Task: estimate the MACE-MPA-0 (machine-learned potential) result for AgCrO2 (silver chromite) [C2/m, no. 12] (-1% biaxial strain in the (100) plane).
Answer: average volume per atom 12.6 Å³/atom
Experimentally, unstrained AgCrO2 (R-3m) has a volume of 11.90 Å³/atom (diffraction).

Q: What does GGA-PBEsol give for LaY [P-6m2, no. 187]?
A: The density of states within about 0.2 eV of the Fermi energy is 1.835 states/eV per atom and the mean Fermi velocity ⟨vF⟩ is 2.765 10⁵ m/s.

Task: estimate the Stillinger-Weber (force field) result for a sheet of WSSe (+3% uniaxial strain in its plane, at right angles to a shortest lattice vector) (remark: without LO-TO splitting).
Answer: top zone-centre optical mode 459 cm^-1

Task: estimate the DFT-LDA result for CaZn2P2 [P-3m1, no. 164] (+2% biaxial strain in the (0001) plane).
Answer: effective mass of electrons 0.31 m_e

Q: What does rev-vdW-DF2 give for GeY2Sb2Te7 [P3m1, no. 156] (+1.5% biaxial strain in the (0001) plane)?
A: The unit-cell parameter a is 4.362 Å, the unit-cell parameter c is 23.72 Å, the mass per unit volume is 5.892 g/cm^3, the avg. NN distance rNN is 3.023 Å, the minimum first-shell coordination distance d_min of Y is 3.013 Å and the longest Y–neighbour distance in the first coordination sphere is 3.163 Å.

Q: What does GGA-PBEsol give for low cristobalite (silicon dioxide) (remark: doubtful: it includes the strain energy of another functional's geometry)?
A: The heat of formation is -2.88 eV atom⁻¹.
When it is measured, the formation enthalpy is -907.8 kJ/mol (alpha cristobalite, 298 K).

Q: What does rVV10 give for FeC2N2S2 [P-1, no. 2] (+0.8% biaxial strain in the (001) plane)?
A: The unit-cell parameter a is 3.693 Å, the unit-cell edge length b is 5.477 Å, the unit-cell parameter c is 5.822 Å, the mass per unit volume is 2.585 g/cm^3, the avg. NN distance rNN is 1.419 Å and the minimum first-shell coordination distance d_min of C is 1.176 Å.

Q: What does PBE+D4 give for CaZn3O4 [I-42m, no. 121] (remark: doubtful: it includes the strain energy of another functional's geometry)?
A: The heat of formation is -1.81 eV atom⁻¹.

Q: What does PET-OMat-S (machine-learned potential) give for ordered Hf0.5Ti0.5WN2O2 [Cm, no. 8]?
A: The lowest zone-center optical phonon frequency (negative if imaginary) is -33.53 cm^-1.

Task: estimate the HSE06@PBE result for akimotoite (MgSiO3) [R-3] (-1% uniaxial strain along [0001]).
Answer: calculated bandgap 8.05 eV
Measurements on unstrained MgSiO3 (enstatite, Pbca) find a band gap of 8.8 eV (300 K, normal-incidence specular reflectance).

Q: What does DFT-LDA give for rock-salt ScP [Fm-3m] (remark: without LO-TO splitting)?
A: The top zone-centre optical mode is 331 cm^-1.

Task: estimate the LDA (VWN) result for ScGe2SbTe5 [P3m1, no. 156].
Answer: calculated direct gap Eg,dir 0.447 eV

Task: estimate the r²SCAN result for Rb2CuInF6 [Fm-3m].
Answer: average volume per atom 15.8 Å³/atom

Task: estimate the GGA-PBEsol result for ScInGa2O6 [R3, no. 146] (+1.5% biaxial strain in the (0001) plane).
Answer: strain energy per atom 5.244 meV/atom and mean biaxial stress (tension positive) 5.582 GPa

Task: estimate the DFT-LDA result for LaIr5 [P6/mmm] (remark: doubtful: it includes the strain energy of another functional's geometry).
Answer: heat of formation -0.22 eV atom⁻¹

Task: estimate the GLLB-SC result for GeBi3SbTe7 [P3m1, no. 156] (at 1 GPa).
Answer: orientationally averaged effective hole mass (harmonic average) 0.068 m_e